| Compound | Symmetry | System | experiment | Theory | Remark | Result |
|---|---|---|---|---|---|---|
| BrI<sub>2</sub>PbTl | P2<sub>1</sub>/m, #11 | - | - | LDA | - | average electron effective mass 0.28 m_0 |
| GaInSb<sub>2</sub> | P3m1, #156 | -1.2% [11-20] uniaxial strain | - | MACE-MPA-0 (machine-learned potential) | - | volume 32.7 A^3/atom |
| CoNiRuSi<sub>6</sub> | P3m1, #156 | - | - | GGA-PBE | - | volume 13.7 A^3/atom |
| CsP<sub>2</sub>V<sub>2</sub> | I4/mmm, #139 | - | - | GGA-PBEsol | - | volume 22.1 A^3/atom |
| HO | P41212 | - | volume 8.24 Å³/atom (diffraction) | LDA | - | volume 6.3 A^3/atom |
| Al<sub>3</sub>Ga<sub>5</sub>N<sub>8</sub> | Cm, #8 | under biaxial strain of -2.4% in the (001) plane | - | LDA | - | theoretical electronic band gap 2.64 eV |
| O<sub>4</sub>Ru | C2/c, #15 | +1.6% [001] uniaxial strain | - | r²SCAN+D3(BJ) | - | theoretical electronic band gap 2.59 eV |
| O<sub>9</sub>Pb<sub>3</sub>Sn<sub>2</sub>Zr | Cm, #8 | fixed Pb<sub>3</sub>ZrTi<sub>2</sub>O<sub>9</sub> cell | - | GGA-PBEsol | without LO-TO splitting | top zone-centre optical mode 867 1/cm |
| GeSiTi<sub>2</sub> | P-6m2, #187 | under biaxial strain of -0.8% in the (0001) plane | - | GGA-PBEsol | doubtful | density of electronic states g(E) within roughly 0.2 eV on either side of the Fermi level 0.527 states/eV per atom |
| Sc4InAl3N8 | C2/m | - | - | GGA-PBE | - | lattice parameter a 13.68 Å; b-axis length 3.078 Å; c 10.30 Å; density ρ 4.780 g/cm³; average distance from each atom to its closest neighbor 2.129 Å; cell angle beta (conventional cell) 128.6 degrees |
| Sn3SSe2 | P-3m1 | at 3 GPa | - | LDA | - | volume 23.7 A^3/atom |
| Mn2SbPSe6 | - | sheet | - | GGA-PBE | doubtful | WF 4.93 eV |